DFT results

## AlGe3Si6 (I-4m2)
PBEsol, Reuss's bound at 300 K results
bulk modulus in the Reuss approximation at 300 K calculated with the PBEsol functional: 78 GPa

## Fe4GaB4 (Immm)
PBEsol, Reuss's bound at 300 K results
bulk modulus in the Reuss approximation at 300 K calculated with the PBEsol functional: 235.4 GPa

## CaIrSi3 (I4mm)
PBEsol, Reuss's bound at 300 K results
bulk modulus in the Reuss approximation at 300 K calculated with the PBEsol functional: 113 GPa

## PmErCl6 (P-6)
PBEsol, Reuss's bound at 300 K results
bulk modulus in the Reuss approximation at 300 K calculated with the PBEsol functional: 33 GPa

## CsCl-type TaW
PBEsol, Reuss's bound at 300 K results
bulk modulus in the Reuss approximation at 300 K calculated with the PBEsol functional: 257 GPa

## AlB2-type hafnium diboride (P6/mmm)
PBEsol, Reuss's bound at 300 K results
bulk modulus in the Reuss approximation at 300 K calculated with the PBEsol functional: 253 GPa
experiment: bulk modulus = 282 GPa (powder, radial X-ray diffraction under pressure)

## Ag6CdZn (Fm-3m)
PBEsol, Reuss's bound at 300 K results
bulk modulus in the Reuss approximation at 300 K calculated with the PBEsol functional: 102 GPa

## Sr2PmAlO5 (P4mm)
PBEsol, Reuss's bound at 300 K results
bulk modulus in the Reuss approximation at 300 K calculated with the PBEsol functional: 123 GPa

## Gd2Ni3B6 (Cmmm)
PBEsol, Reuss's bound at 300 K results
bulk modulus in the Reuss approximation at 300 K calculated with the PBEsol functional: 188.2 GPa

## PmTiSbO6 (P312)
PBEsol, Reuss's bound at 300 K results
bulk modulus in the Reuss approximation at 300 K calculated with the PBEsol functional: 141 GPa

## Ba7Sr (Cmmm)
PBEsol, Reuss's bound at 300 K results
bulk modulus in the Reuss approximation at 300 K calculated with the PBEsol functional: 9.1 GPa

## ThIr (Pnma)
PBEsol, Reuss's bound at 300 K results
bulk modulus in the Reuss approximation at 300 K calculated with the PBEsol functional: 134 GPa

## Y2CH2 (P-3m1)
PBEsol, Reuss's bound at 300 K results
bulk modulus in the Reuss approximation at 300 K calculated with the PBEsol functional: 95 GPa

## MgPd6SnB (F-43m)
PBEsol, Reuss's bound at 300 K results
bulk modulus in the Reuss approximation at 300 K calculated with the PBEsol functional: 158.6 GPa

## SmCu2Ge2 (I4/mmm)
PBEsol, Reuss's bound at 300 K results
bulk modulus in the Reuss approximation at 300 K calculated with the PBEsol functional: 106.7 GPa

## DyCu2In (Fm-3m)
PBEsol, Reuss's bound at 300 K results
bulk modulus in the Reuss approximation at 300 K calculated with the PBEsol functional: 93.8 GPa

## LaAcC4 (C2/m)
PBEsol, Reuss's bound at 300 K results
bulk modulus in the Reuss approximation at 300 K calculated with the PBEsol functional: 89 GPa

## LiHgCd2 (Cmcm)
PBEsol, Reuss's bound at 300 K results
bulk modulus in the Reuss approximation at 300 K calculated with the PBEsol functional: 46 GPa

## Yb2Pd3Ge5 (Ibam)
PBEsol, Reuss's bound at 300 K results
bulk modulus in the Reuss approximation at 300 K calculated with the PBEsol functional: 97.9 GPa

## Re3As7 (Im-3m)
PBEsol, Reuss's bound at 300 K results
bulk modulus in the Reuss approximation at 300 K calculated with the PBEsol functional: 171 GPa

## LaFe4P12 (Im-3)
PBEsol, Reuss's bound at 300 K results
bulk modulus in the Reuss approximation at 300 K calculated with the PBEsol functional: 166.3 GPa
experiment: bulk modulus = 150 GPa (powder, high-pressure synchrotron XRD)

## ErMgGa3 (Imma)
PBEsol, Reuss's bound at 300 K results
bulk modulus in the Reuss approximation at 300 K calculated with the PBEsol functional: 67.3 GPa

## La2Rh3Si5 (Ibam)
PBEsol, Reuss's bound at 300 K results
bulk modulus in the Reuss approximation at 300 K calculated with the PBEsol functional: 142.2 GPa

## Y2Au2Sn (P42/mnm)
PBEsol, Reuss's bound at 300 K results
bulk modulus in the Reuss approximation at 300 K calculated with the PBEsol functional: 84.1 GPa